{"compound": "monoclinic Cu2In2Te3S", "space_group": "C2", "method": "PET-OMat-S (machine-learned potential)", "energy of formation [eV/atom]": -0.32}
{"compound": "orthorhombic WVCSi", "space_group": "Pmm2", "method": "PBEsol+DMFT", "largest lasting moment of a d shell in the paramagnet [μB]": 0.215, "largest instantaneous moment of a d shell [μB]": 1.817, "mass enhancement of the quasiparticles": 1.156}
{"compound": "cubic V6IrGa", "space_group": "Pm-3", "method": "PBEsol", "remark": "without LO-TO splitting", "top optical phonon [cm-1]": 295}
{"compound": "wurtzite magnesium telluride", "system": "-3% [11-20] uniaxial strain", "method": "PET-MAD-S 1.6 (machine-learned potential)", "remark": "without LO-TO splitting", "top optical phonon [cm-1]": 283}
{"compound": "GaAlS3", "space_group": "Cc", "method": "PBEsol", "mean electronic relative permittivity": 5.675, "long-wavelength refractive index (mean over directions)": 2.382}
{"compound": "orthorhombic ordered GaAs0.75Sb0.25", "space_group": "Amm2", "method": "r2SCAN", "remark": "without LO-TO splitting", "top optical phonon [cm-1]": 259}
{"compound": "beta-gallium oxide", "space_group": "C2/m", "system": "-4.5% isotropic strain within the (001) plane", "method": "PBEsol+D3(BJ)", "theoretical band gap [eV]": 2.54, "experiment": "unstrained Ga2O3 (C2/m): band gap 4.85 eV (300 K)"}
{"compound": "triclinic Hg2PI2", "space_group": "P-1", "method": "rVV10", "lowest optical phonon at the zone centre (negative if imaginary) [cm⁻¹]": 26.08}
{"compound": "rhombohedral ordered Mg0.5Hg0.5S", "space_group": "R-3m", "system": "at 4 GPa", "method": "GLLB-SC", "theoretical smallest direct gap [eV]": 3.223}
{"compound": "MgCd4S3Te2", "space_group": "R3m", "method": "MACE-MPA-0 (machine-learned potential)", "volume [Å³/atom]": 30.0}
{"compound": "tetragonal CdPt5P", "space_group": "P4/mmm", "system": "same cell size and shape as MgPt5P", "method": "PBEsol", "remark": "without LO-TO splitting", "top optical phonon [cm-1]": 358}
{"compound": "LiIn2BiI6", "space_group": "R3", "method": "r2SCAN", "volume [Å³/atom]": 45.6}
{"compound": "MgCdZn2Te2S2", "space_group": "Cm", "method": "HSE06", "theoretical band gap [eV]": 2.11}
{"compound": "rhombohedral Zn2ScAl3O8", "space_group": "R-3m", "method": "MACE-MPA-0 (machine-learned potential)", "bulk modulus [GPa]": 180}
{"compound": "TiAu4", "space_group": "I4/m", "system": "+1.5% uniaxial strain along [100]", "method": "WC", "density of states within about 0.2 eV of the Fermi level [states/eV per atom]": 0.655}
{"compound": "orthorhombic strontium peroxide (SrO2)", "space_group": "Cmcm", "system": "+1.5% [001] uniaxial strain", "method": "r²SCAN+D3(BJ)", "volume [Å³/atom]": 17.3, "experiment": "unstrained SrO2 (I4/mmm): volume 13.76 Å³/atom (diffraction)"}
{"compound": "tetragonal LaRhGa5", "space_group": "P4/mmm", "method": "PBEsol", "energy of formation [eV/atom]": -0.59}
{"compound": "orthorhombic Sn2GePb5", "space_group": "Cmm2", "method": "LDA", "lowest optical phonon at the zone centre (negative if imaginary) [cm⁻¹]": 15.06}
{"compound": "C11b Ti2Pd", "method": "PBEsol", "elastic Debye temperature [K]": 411.3}
{"compound": "CuCNS", "space_group": "P63mc", "method": "r²SCAN+D3(BJ)-ATM", "theoretical band gap [eV]": 2.17, "experiment": "band gap 3.6 eV"}
{"compound": "cubic ScRhTe", "space_group": "F-43m", "method": "HSE06", "theoretical smallest direct gap [eV]": 1.071}
{"compound": "cubic triiron aluminide (Fe3Al)", "space_group": "Fm-3m", "method": "HSE06", "density of states within about 0.2 eV of the Fermi level [states/eV per atom]": 0.531, "spin polarisation near the Fermi level [%]": -57.17, "largest spin moment on one atom [μB]": 3.115, "experiment": "ordered moment 2.14 μB (for Fe, Fe I site)"}
{"compound": "tetragonal Zr2CuHg", "space_group": "P4/mmm", "method": "PBEsol", "remark": "without LO-TO splitting", "top optical phonon [cm-1]": 177}
{"compound": "tetragonal NbVMo2", "space_group": "P4/mmm", "method": "r2SCAN", "remark": "without LO-TO splitting", "top optical phonon [cm-1]": 281}